Computed values

Crystal  Symmetry  Case  Functional  Remark  Result  measured
rhombohedral Al2GaNi4Y  R-3m, no. 166  -  hybrid DFT (HSE06)  -  bulk modulus 124 GPa  -
orthorhombic Hg2MnN4P  Fmm2, no. 42  -  DFT (LDA)  -  calculated band gap 0.00 eV  -
cubic Co4FeTa  F-43m, no. 216  -  PET-OMat-S (machine-learned potential)  -  lowest optical phonon at the zone centre (negative if imaginary) 60.73 cm⁻¹  -
InGa3As2P2  Pmm2  -  N12  -  formation energy -0.31 eV/atom  -
Sc2CI2  R-3m  started as R-3m  RPA@r²SCAN  -  formation energy -1.20 eV/atom  -
hexagonal AuScSn  P-6m2, no. 187  -  PET-MAD-S 1.6 (machine-learned potential)  -  formation energy -0.63 eV/atom  -
monoclinic Al2Mg3O8Si  Cm, no. 8  -  DFT-PBEsol  -  hole mass (harmonic mean over directions) 3.694 m_e  -
hexagonal AsBaK  P-62m, no. 189  -  DFT-PBEsol  -  formation energy -0.73 eV/atom  -
AlGaV2O8  P-1  -  hybrid DFT (HSE06)  -  calculated band gap 3.27 eV  -
Na2AlH5  P4/mmm  -  r²SCAN+SOC  -  formation energy -0.21 eV/atom  -
monoclinic Ag3P11  Cm, no. 8  at 4.5 GPa  hybrid DFT (HSE06)  -  calculated smallest direct gap 1.871 eV  -
tetragonal ordered TaPtAl0.5In0.5  P-4m2, no. 115  -  DFT (LDA)  -  elastic constant C33 276.9 GPa; elastic constant C44 92.98 GPa; Poisson's ratio (Hill average) 0.317; longitudinal speed of sound in a polycrystal 4.739 km/s; transverse speed of sound in a polycrystal 2.455 km/s; elastic Debye temperature 309.1 K  -
orthorhombic AlCo2Nb  Amm2, no. 38  -  PET-OMat-S (machine-learned potential)  without LO-TO splitting  highest zone-center phonon frequency 443 cm-1  -
tetragonal Ac2HfN2S2  I4/mmm, no. 139  -  SevenNet-l3i5+D3(BJ) (machine-learned potential)  -  lowest optical phonon at the zone centre (negative if imaginary) 74.24 cm⁻¹  -
Na2InBiBr6  R3  -  hybrid DFT (HSE06)  -  calculated band gap 3.05 eV  -
orthorhombic Hg3PbS2Se2  Fmm2, no. 42  -  DFT (LDA)  -  calculated smallest direct gap 1.185 eV  -
Ag2In5  C2/m  -  hybrid DFT (HSE06)  -  density of states within about 0.2 eV of the Fermi level 0.343 states/eV per atom  -
tetragonal Be2Hg2Te5Zn  I-4m2, no. 119  -  DFT-PBEsol  -  lowest optical phonon at the zone centre (negative if imaginary) 17.24 cm⁻¹  -
tetragonal Cr4TaW4  I4/mmm, no. 139  -  r²SCAN+rVV10  -  volume 14.1 Å³/atom  -
CuPt-ordered GaP0.5As0.5  -  at 2 GPa  PBEsol+SOC  -  mean electron effective mass 0.11 m_e  -
In2Te2S3  C2/m  -  r²SCAN+rVV10  -  mean electron effective mass 0.16 m_e  -
hexagonal AgAl3NiPtZr3  P-62m, no. 189  -  MACE-MPA-0 (machine-learned potential)  -  transverse speed of sound in a polycrystal 2.376 km/s; elastic Debye temperature 304.9 K  -
monoclinic MnSe3V  P21/m, no. 11  +2.25% (001) biaxial strain, out-of-plane dimension fixed  r²SCAN+rVV10  -  net magnetic moment 0.00 μB/atom  -
GeWS2Se2  C2/m  -  r²SCAN+rVV10  -  calculated band gap 0.00 eV  -
orthorhombic ordered Hg0.4Cd0.6Se0.8Te0.2  Imm2, no. 44  (100) plane strained biaxially by +2%  DFT (r2SCAN)  -  energy relative to the unstrained cell 5.271 meV/atom; mean in-plane stress, positive in tension 1.469 GPa  -
Ca2PdIrIn  Pnma  -  PET-OMat-S (machine-learned potential)  -  formation energy -0.58 eV/atom  -
AlB2-type ZrB2  P6/mmm  -2% uniaxial strain along [1-100]  PET-OMat-S (machine-learned potential)  -  volume 10.2 Å³/atom  unstrained ZrB2 (P6/mmm): volume 10.18 Å³/atom (diffraction)
beta-Zr  Im-3m  -  rev-vdW-DF2  -  volume 22.4 Å³/atom  volume 23.72 Å³/atom (diffraction)
C6H3F3  C2/c  at 3 GPa  HSE06+D3  -  longest distance from H to its first shell of neighbours 1.077 Å; change in volume -15.60 %  -
trigonal As6BiCs3Se12  P-3, no. 147  -  hybrid DFT (HSE06)  -  calculated band gap 2.25 eV  -
rhombohedral ordered PbS0.5Se0.25Te0.25  R-3m, no. 166  R-3m ordering, 20% unlike pairs  DFT (r2SCAN)  -  volume 29.3 Å³/atom  -
tetragonal AlCoPt6  P4/mmm, no. 123  -  TM  doubtful: it includes the strain energy of another functional's geometry  formation energy -0.36 eV/atom  -